Calculated properties

With PET-OMat-S (machine-learned potential), we obtain for AgCuNiIn [F-43m, no. 216] (remark: without LO-TO splitting) a top zone-centre optical mode of 179 cm-1. Calculations on In2Ga2AlSb5 [R3m, no. 160] ((0001) plane strained biaxially by -0.75%) with MACE-MPA-0+D3(BJ) (machine-learned potential) (remark: without LO-TO splitting) yield a top zone-centre optical mode of 295 cm-1. With PET-MAD-S 1.6 (machine-learned potential), we obtain for B6AlP7 [R3m] (remark: without LO-TO splitting) a top zone-centre optical mode of 791 cm-1. With SevenNet-0 (machine-learned potential), we obtain for CdZnS2 [P3m1, no. 156] (remark: without LO-TO splitting) a top zone-centre optical mode of 294 cm-1. With r2SCAN, we obtain for hafnium zirconate (HfZrO4) [P-4m2, no. 115] ((100) plane strained biaxially by +3%) (remark: without LO-TO splitting) a top zone-centre optical mode of 652 cm-1. Calculations on TiTaCSi [R3m, no. 160] with PET-OMat-S (machine-learned potential) (remark: without LO-TO splitting) yield a top zone-centre optical mode of 648 cm-1. Calculations on ZnAl2 [P-3m1, no. 164] with PBE (remark: doubtful: the k-mesh, or the interpolation on it, may be too coarse; without LO-TO splitting) yield a top zone-centre optical mode of 265 cm-1. With PET-OMAD-S+D3(BJ) (machine-learned potential), we obtain for BiGa2AlN4 [Pm, no. 6] (remark: without LO-TO splitting) a top zone-centre optical mode of 697 cm-1. In experiments on unstrained KF (Fm-3m), the highest zone-centre phonon is 185.8 cm⁻¹. With r²SCAN+D3(BJ)-ATM, we obtain for potassium fluoride (KF) [Fm-3m, no. 225] (uniaxial strain ε = +1% along [001]) (remark: without LO-TO splitting) a top zone-centre optical mode of 203 cm-1. Calculations on CdZnW2O8 [P2, no. 3] with MACE-MPA-0 (machine-learned potential) (remark: without LO-TO splitting) yield a top zone-centre optical mode of 844 cm-1. With PET-MAD-S 1.6 (machine-learned potential), we obtain for Hf2PtNiGe2 [P-4m2, no. 115] ((001) plane strained biaxially by -1%) (remark: without LO-TO splitting) a top zone-centre optical mode of 248 cm-1. Experimentally, unstrained BAs (zinc blende, F-43m) has a highest zone-centre phonon of 697.7 cm⁻¹ (single crystal, Raman spectroscopy). Calculations on cubic boron monoarsenide ([110], [001] shear strain component = +1.12%) with PBEsol (remark: without LO-TO splitting) yield a top zone-centre optical mode of 697 cm-1. Calculations on strontium dichloride (SrCl2) [Pnnm, no. 58] (cell parameters taken from CaCl2) with PBEsol (remark: without LO-TO splitting) yield a top zone-centre optical mode of 255 cm-1. Experiment gives SiC (3-layer polytype, F-43m) a highest zone-centre phonon of 795 cm⁻¹ (Raman). Calculations on 4H-carborundum [P6_3mc, no. 186] with PBEsol+D3(BJ) (remark: without LO-TO splitting) yield a top zone-centre optical mode of 925 cm-1. With PBEsol, we obtain for a sheet of WMoSe4 (remark: without LO-TO splitting) a top zone-centre optical mode of 343 cm-1. With PBEsol, we obtain for a sheet of AlBr3 (remark: without LO-TO splitting) a top zone-centre optical mode of 408 cm-1. With PET-OMat-S (machine-learned potential), we obtain for Ga2AlAs3 [P3m1, no. 156] (remark: without LO-TO splitting) a top zone-centre optical mode of 352 cm-1. Calculations on Co5PtNi4 [P3m1, no. 156] with EAM (force field) (remark: without LO-TO splitting) yield a top zone-centre optical mode of 314 cm-1. With PBEsol, we obtain for SnGe2N4 [R3m, no. 160] (remark: without LO-TO splitting) a top zone-centre optical mode of 840 cm-1. With PET-MAD-S 1.6 (machine-learned potential), we obtain for Mo2ZrN3 [P-6m2] (remark: without LO-TO splitting) a top zone-centre optical mode of 635 cm-1. In the lab, unstrained FeS2 (Pnnm) shows a highest zone-centre phonon of 455 cm⁻¹ (Raman scattering). Calculations on marcasite iron disulphide ((001) plane strained biaxially by +2%) with PET-OMAD-S (machine-learned potential) (remark: without LO-TO splitting) yield a top zone-centre optical mode of 439 cm-1. With PBE, we obtain for Sc3AlN4 [P4/mmm] (+2.4% uniaxial strain along [110]) (remark: without LO-TO splitting) a top zone-centre optical mode of 739 cm-1. With r2SCAN, we obtain for Ti2Ag [I4/mmm, no. 139] (uniaxial strain ε = +3% along [110]) (remark: without LO-TO splitting) a top zone-centre optical mode of 296 cm-1. Measurements on BaTiO3 (P4mm) find a highest zone-centre phonon of 519 cm⁻¹ (polycrystal, Raman). With PBEsol, we obtain for cubic BaTiO3 [Pm-3m] (remark: without LO-TO splitting) a top zone-centre optical mode of 467 cm-1. With PBE, we obtain for GaBiO3 [R-3c, no. 167] (remark: without LO-TO splitting) a top zone-centre optical mode of 645 cm-1. Experiment gives PtS2 (P-3m1) a highest zone-centre phonon of 343 cm⁻¹ (film, Raman). Calculations on platinum(IV) sulfide (PtS2) [P-3m1, no. 164] ((0001) plane strained biaxially by -1.6%) with GFN1-xTB (tight binding) (remark: without LO-TO splitting) yield a top zone-centre optical mode of 248 cm-1. With SevenNet-l3i5 (machine-learned potential), we obtain for TaCo2Al [P4/mmm, no. 123] (remark: doubtful: it relaxed to a cell whose proportions differ from the given one's by over 8%; without LO-TO splitting) a top zone-centre optical mode of 304 cm-1. With PBE, we obtain for GaAlO3 [R-3] (+1.6% biaxial strain in the (0001) plane, other dimensions held) (remark: without LO-TO splitting) a top zone-centre optical mode of 654 cm-1. With PET-MAD-S 1.6+D3(BJ) (machine-learned potential), we obtain for Cs2TaNbS6 [Fm-3m, no. 225] (remark: without LO-TO splitting) a top zone-centre optical mode of 446 cm-1. In experiments on unstrained Cu2O (cuprite, Pn-3m), the highest zone-centre phonon is 605 cm⁻¹ (single crystal, infrared reflectance with Kramers-Kronig transformation). Calculations on dicopper oxide (Cu2O) [R-3m, no. 166] (+2.4% axial strain along [1-100] at fixed cross-section) with PBEsol (remark: without LO-TO splitting) yield a top zone-centre optical mode of 645 cm-1. Experiment gives unstrained SnO2 (P42/mnm) a highest zone-centre phonon of 781 cm⁻¹ (Raman). Calculations on rutile stannic oxide ((110) plane strained biaxially by +1.2%) with PBEsol (remark: without LO-TO splitting) yield a top zone-centre optical mode of 714 cm-1. With PBE, we obtain for B2 ruthenium monoaluminide [Pm-3m, no. 221] (remark: without LO-TO splitting) a top zone-centre optical mode of 310 cm-1.